Simulation summary

formula & space group & case & functional & remark & highest Γ-point phonon frequency [1/cm] & expt. \\
\hline
B2 MgAg & Pm-3m & - & PET-OMAD-S (machine-learned potential) & without LO-TO splitting & 210 & - \\
aluminium antimonide (AlSb) & - & - & DFT (LDA) & without LO-TO splitting & 316 & highest zone-centre phonon 319 cm⁻¹ (infrared reststrahlen reflectivity) \\
NbTiCN & P3m1, no. 156 & - & DFT-PBEsol & without LO-TO splitting & 685 & - \\
rock-salt potassium fluoride & - & - & PET-OMAD-S (machine-learned potential) & without LO-TO splitting & 175 & highest zone-centre phonon 185.8 cm⁻¹ \\
KZnP & P$\bar{6}$m2, no. 187 & - & DFT-PBEsol & without LO-TO splitting & 329 & - \\
common salt (NaCl) & - & (001) plane strained biaxially by -1.5% & DFT-r2SCAN & without LO-TO splitting & 202 & NaCl (Fm-3m): highest zone-centre phonon 164 cm⁻¹ (film, far-infrared transmission) \\
palladium ditelluride (PdTe$_{2}$) & P$\bar{3}$m1, no. 164 & (0001) plane strained biaxially by -1.2% & PET-MAD-S 1.6 (machine-learned potential) & without LO-TO splitting & 179 & - \\
CaCuSe2 & P4/mmm & - & SevenNet-l3i5 (machine-learned potential) & without LO-TO splitting & 199 & - \\
LiIrIn$_{2}$ & Fm$\bar{3}$m, no. 225 & - & DFT-PBEsol & without LO-TO splitting & 329 & - \\
LiAlSi & F$\bar{4}$3m, no. 216 & (110) plane strained biaxially by +1% & PBEsol+D3(BJ) & without LO-TO splitting & 387 & - \\
TaVN$_{2}$ & P$\bar{6}$m2, no. 187 & - & DFT-r2SCAN & without LO-TO splitting & 689 & - \\
SnSi$_{7}$ & P$\bar{4}$m2, no. 115 & - & DFT-PBEsol & without LO-TO splitting & 485 & - \\
Pb$_{2}$CdS$_{3}$ & P$\bar{3}$m1, no. 164 & - & PET-OMAD-S (machine-learned potential) & without LO-TO splitting & 226 & - \\
Li$_{3}$Ga$_{2}$ & R$\bar{3}$m, no. 166 & - & PET-OMAD-S (machine-learned potential) & without LO-TO splitting & 393 & - \\
InGaAlP$_{3}$ & P3m1, no. 156 & uniaxial [0001] strain of +1.6% & DFT-PBEsol & without LO-TO splitting & 425 & - \\
PbAlGeH & P3m1 & - & PET-OMAD-S (machine-learned potential) & without LO-TO splitting & 1328 & - \\